Computed values

C11H16Cl3N5Pd (P-1) by r²SCAN+rVV10 with HSE06 band edges (remark: only lower bounds) → p-type doping limit above the VBM 1.43 eV
lanthanum aluminum germanide (La2Al2Ge) (No. 63), (001) slab, La2Al2Ge-terminated, with La2Al2Ge beneath by r²SCAN → La surface-atom displacement along the outward normal, referenced to the slab center -0.03 Å, Ge surface-atom displacement along the outward normal, referenced to the slab center -0.29 Å
Ba2Na2O2S4U (No. 2), lanthanum substituting for barium by r²SCAN with HSE06 band edges (remark: further charges may be stable) → zero-phonon line (ZPL) for hole capture at q = 0 1.77 eV, reorganisation energy λ for hole capture by a centre of charge 0 0.48 eV, average phonon energy for hole capture in charge state 0 48 meV, lower bound to the Huang-Rhys S factor for hole capture at a centre in charge state 0 9.9, classical energy barrier for hole capture by multiphonon emission at charge 0 0.87 eV, emission peak energy for radiative hole capture in charge state 0 1.29 eV
TbRhIn5 (P4/mmm), (001) surface, ending in TbIn over 2 In by r²SCAN → work function φ 3.6 eV
lanthanum copper gallium selenide (La2CuGaSe5) (No. 36), small electron polaron by r²SCAN+rVV10 (remark: no self-trapped carrier was found) → self-trapping energy 0.00 eV
magnesium peroxide (No. 205), fluorine substituting for oxygen by r²SCAN with HSE06 band edges (remark: further charges may be stable) → FWHM at 300 K of the luminescence from electron capture by a centre of charge 0 0.77 eV
half-Heusler VRuSb (F-43m) by r²SCAN with HSE06 band edges → p-type doping limit above the VBM 0.54 eV, n-type doping limit (E_CBM − EF) 0.13 eV
half-Heusler PdSbSc(100), Pd-terminated, with ScSb beneath, from the bulk band edges by r²SCAN → ionisation energy 3.7 eV
Ba3NF3 (P21/m), F vacancy, site 2e at 0.65 0.25 0.61, in equilibrium with the phases into which the crystal would decompose by r²SCAN with HSE06 band edges (remark: further charges may be stable) → charge-state +1 formation energy (EF at the VB maximum) -0.90 eV, charge-state 0 formation energy (EF at the VB maximum) 0.42 eV, charge-state -1 formation energy (EF at the VB maximum) 3.24 eV
akimotoite (magnesium metasilicate), vacancy on the silicon sublattice by HSE06 → trap level Et − Ev (3-/4-) 4.07 eV, trap depth Ec − Et (3-/4-) 4.07 eV
gold aluminum selenide (AuAlSe2) (No. 84), (101) slab, Se-terminated, with AlSe beneath by r²SCAN+rVV10 → surface energy γ 0.5 J m-2
Ca3Ga2N4 (C2/c), Si on Ga's site, in the growth that favours it most by r²SCAN with HSE06 band edges → charge-state +1 formation energy (EF at the VB maximum) -1.09 eV, charge-state -1 formation energy (EF at the VB maximum) 4.99 eV
monoclinic hafnium oxide (No. 14), strontium substituting for hafnium next to lutetium substituting for hafnium by HSE06 → association energy for EF at midgap (positive if bound) -0.37 eV, association energy for EF at the CBM (positive if bound) -0.37 eV
rubidium potassium sulfide (RbKS) (No. 62), barium substituting for potassium, at the chemical potential limit most favorable to the defect by r²SCAN+rVV10 with HSE06 band edges → formation energy with the Fermi level at midgap -0.28 eV
Ag2InAlSe4 (I-4), N on Se's site, in the growth that favours it most by r²SCAN+rVV10 with HSE06 band edges → formation energy with the Fermi level at midgap 2.89 eV
yttrium platinum germanide (YPtGe) (No. 62), (101) slab, Y2PtGe-terminated, with Pt beneath by r²SCAN → Ge surface-atom displacement along the outward normal, referenced to the slab center -0.02 Å, Pt surface-atom displacement along the outward normal, referenced to the slab center -0.40 Å
As4S3SiY8(0001) (No. 166), terminated by half a layer of Y, with SiS3 beneath by r²SCAN → work function φ 2.6 eV
europium disilicide(001) (No. 141), terminated by half a layer of Eu, with Si beneath by r²SCAN → azimuthally averaged tensile surface stress 2.8 N/m
3R-niobium diselenide by r²SCAN+rVV10 → atomic volume 22 Å3/atom [measured: volume = 21.62 Å³/atom (diffraction)]
chalcopyrite copper gallium diselenide(102), CuGaSe2-terminated, with CuGaSe2 beneath, from the bulk band edges by r²SCAN → electron affinity 4.5 eV [measured: CuGaSe2 (I-42d): electron affinity = 4 eV]
iridium trifluoride(10-10) (No. 167), IrF3-terminated, with IrF3 beneath, from the bulk band edges by r²SCAN → ionisation energy 6.5 eV
α-silicon nitride, phosphorus interstitial by r²SCAN with HSE06 band edges (remark: further charges may be stable) → PL band width W(300 K) for hole capture by the -1 state 0.70 eV
HfZrO4 (Pc), Al on Hf's site next to Mg on Hf's site, an ordered alloy by HSE06 (remark: the host may rearrange around Al_Hf–Mg_Hf(0)) → total magnetic moment in charge state 0 1 μ_B
AsSe2 (No. 5), bromine substituting for selenium, Wyckoff 4c, x = 0.17, y = 0.79, z = 0.85 by HSE06 → trap level Et − Ev (+/0) 1.13 eV, donor ionization energy (+/0) 0.64 eV, acceptor ionization energy (0/-) 1.57 eV, trap depth Ec − Et (0/-) 0.20 eV
IrSSb (No. 61), nitrogen substituting for sulfur by r²SCAN with HSE06 band edges → number of unpaired electrons (q = +1) 0.00, number of unpaired electrons (q = 0) 1, number of unpaired electrons (q = -1) 0.00
cesium nickel sulfide (Cs2Ni3S4) (No. 194), vacancy on the sulfur sublattice, at (0, 0, 0.15) on a 4e lattice site by r²SCAN+rVV10 with HSE06 band edges → trap level Et − Ev (+/0) 0.70 eV, donor ionization energy (+/0) 1.68 eV, acceptor ionization energy (0/-) 1.98 eV, trap depth Ec − Et (0/-) 0.40 eV
Sc6MgIn (P4/mmm), (101) surface, ending in half a plane of ScMg over 2 Sc by r²SCAN → mean surface energy γ 1.35 J m-2, isotropic part of the mean tensile surface stress 1.2 N/m
manganese(211) (No. 217), terminated by 5 Mn (out of 6 Mn), with 2 Mn beneath by r²SCAN → work function φ 3.9 eV [measured: Mn (I-43m): work function = 4.1 eV (photoelectric)]
Si2SeS3 (Cm), S vacancy, site 2a at 0.89 0 0.1, in the growth that favours it most by r²SCAN+rVV10 with HSE06 band edges → formation energy with the Fermi level at midgap 1.55 eV
In2Si0.7Ge1.3O7 (No. 12), random solid solution by r²SCAN → mixing energy per atom (ΔE_mix) 3.2 meV/atom, regular-solution interaction parameter 0.077 eV per shared site, crystal density 5.46 g/cm³, unit-cell volume increase over the Vegard value -0.2 %
B6F2O11Sr3 (No. 4), vacancy on the fluorine sublattice, Wyckoff position 2a (0.34, 0.44, 0.9) by r²SCAN with HSE06 band edges (remark: further charges may be stable) → trap level Et − Ev (+/0) 5.10 eV, donor ionization energy (+/0) 2.14 eV, acceptor ionization energy (0/-) 6.14 eV, trap depth Ec − Et (0/-) 1.10 eV
cubic indium oxide, silicon substituting for indium, Wyckoff position 8a (0, 0, 0) by r²SCAN with HSE06 band edges (remark: further charges may be stable) → donor ionization energy (+/0) 0.03 eV